Calculated properties

Formula  Space group  Method  Volume [Å³/atom]  expt.
delafossite AgInO2  R-3m  PET-OMAD-S (machine-learned potential)  14.7  volume = 14.63 Å³/atom (diffraction)